B3LYP predicts that cubic boron arsenide has an isotropic shear modulus of 134 GPa, a Young's modulus (isotropic average) of 301 GPa, an isotropic Poisson ratio ν of 0.121, an elastic stiffness coefficient c11 of 280 GPa, an elastic stiffness coefficient c12 of 58.1 GPa and an elastic stiffness coefficient c13 of 58.1 GPa. In experiments on it, the shear modulus is 128 GPa (zinc blende, single crystal, from measured elastic constants), the Young's modulus is 388 GPa (cubic, single crystal), the Poisson's ratio is 0.22 (cubic), the C11 is 291 GPa (single crystal, 295 K, picosecond interferometry) and the C12 is 79.5 GPa (zinc blende, single crystal, from C11 and literature bulk modulus).
revPBE+D3 gives sodium peroxide in P-62m a formation energy per atom of -1.1 eV per atom. In experiments on it, the formation enthalpy is -510.9 kJ/mol (298 K).
r2SCAN0 predicts that lorandite (TlAsS2) has a lattice parameter a of 6.234 Å, a b of 11.428 Å, a unit-cell edge length c of 12.637 Å and a lattice angle β of 104.49 deg.
PBE0 predicts that tetragonal dimanganese boride in I4/mcm has an atomic volume of 11 Å³ per atom. In experiments on it, the volume is 9.29 Å³/atom (diffraction).
PBE0 gives A15 Zr3Au a lattice parameter a of 5.503 Å. As measured, it has a = 5.482 Å (A15).
rVV10 gives Cs2HgCl4 in Pnma a formation energy per atom of -1.6 eV per atom.
HSEsol gives LuMnO3 in P63cm a lattice parameter a of 5.977 Å and a unit-cell edge length c of 11.277 Å. When it is measured, a = 6.032, c = 11.358 Å (hexagonal, powder, XRD Rietveld refinement).
HSE gives orthorhombic barium hydride a theoretical energy band gap of 3.8 eV.
HSE06+D3 gives Li2SO4·H2O in P21 a theoretical min. direct gap of 7.87 eV.
LAK gives cubic ferroferric oxide a magnetization M of 0.6 Bohr magnetons per atom. Measurements on it find a saturation moment per atom of 0.6 μB (spinel, from saturation magnetisation).
HSE06+D3 gives Nb3Au intermetallic in Pm-3n a magnetization M of 0.3 Bohr magnetons per atom.
G₀W₀@r2SCAN+U predicts that pyrite-type manganese diselenide in Pa-3 (based on the r2SCAN crystal structure) has a theoretical energy band gap of 1.9 eV.
HSE gives Cu3SbSe3 in Pnma a formation energy per atom of -0.3 eV per atom. Experiment gives Cu3SbSe3 (Pnma) a formation enthalpy of -164 kJ/mol (powder, 298 K, EMF).
rev-vdW-DF2 gives FeSi-type osmium monosilicide in P213 a theoretical energy band gap of 0.5 eV. As measured, it has a band gap of 0.34 eV (cubic FeSi type, 300 K).
r²SCAN predicts that C11b Hf2Cu has an atomic volume of 19 Å³ per atom. In the lab, it shows a volume of 18.64 Å³/atom (diffraction).
r2SCAN+rVV10 predicts that the lanthanum nickel boride LaNi12B6 in Cmc21 has a magnetization M of 0.0 Bohr magnetons per atom.